Simulation summary

Formula; Symmetry; Case; Method; Remark; Result; measured
zinc molybdenum oxide (ZnMoO4); P2/c, no. 13; -; r²SCAN; -; bulk modulus 148 GPa; -
IrB3; P6_3/mmc, no. 194; -; r²SCAN; -; "rigidity modulus 136 GPa; Young's modulus E 354 GPa"; -
diindium trioxide (In2O3); Ima2, no. 46; (211) slab; r²SCAN; may be polar; surface energy γ 0.99 J/m^2; -
SrV4O9; P4/n, no. 85; -; HSE06; -; mean atomic volume 13.6 A^3/atom; volume = 13.19 Å³/atom (diffraction)
ScCoSi; Pnma, no. 62; -; PBEsol+DMFT at 600 K with a fixed double counting; -; magnetic-ion PDOS normalized to the total DOS at the poorer DMFT gap edge (0 when the gap is absent or determined by a wide band) 0.00 %; -
Ca2OI2; Ibam, no. 72; -; diffusion Monte Carlo on cohesion (with LDA's fixed nodes); -; DMC atomization energy per atom 4.13 eV per atom; -
Hg2Ge2As3P; C2, no. 5; -; HSE06; -; total magnetic moment per atom 0.00 Bohr magnetons per atom; -
CuGaSeS; I2_12_12_1, no. 24; -; r²SCAN; -; "density 5.04 g/cm³; E_hull (compound itself excluded from the hull) 8 meV per atom; cohesive energy (E_coh) 3.69 eV per atom"; -
La3BiO7; Cmcm, no. 63; -; HSE06; -; calculated band gap 2.72 eV; -
Fe7Co2; P-3m1; -; r²SCAN+DMFT at 600 K with a fixed double counting, paramagnetic; -; "DMFT bandgap Eg in the PM phase 0.0 eV; maximum instantaneous local moment along a single axis (DMFT) 2.48 μ_B; largest dynamically screened local magnetic moment along a single axis in the paramagnetic phase (DMFT) 2.08 μ_B"; -
ZrNb3C4; R-3m; -; r²SCAN; -; "ratio of the DOS at EF to the average DOS on the fuller side 0.823; average electronic DOS on the fuller side of EF 0.41 per eV per atom"; -
Mn2Fe7; P-3m1, no. 164; -; r²SCAN; -; "density 7.39 g/cm³; E_hull (compound itself excluded from the hull) 104 meV per atom; cohesive energy (E_coh) 4.24 eV per atom; D(EF) 0.77 per eV per atom"; -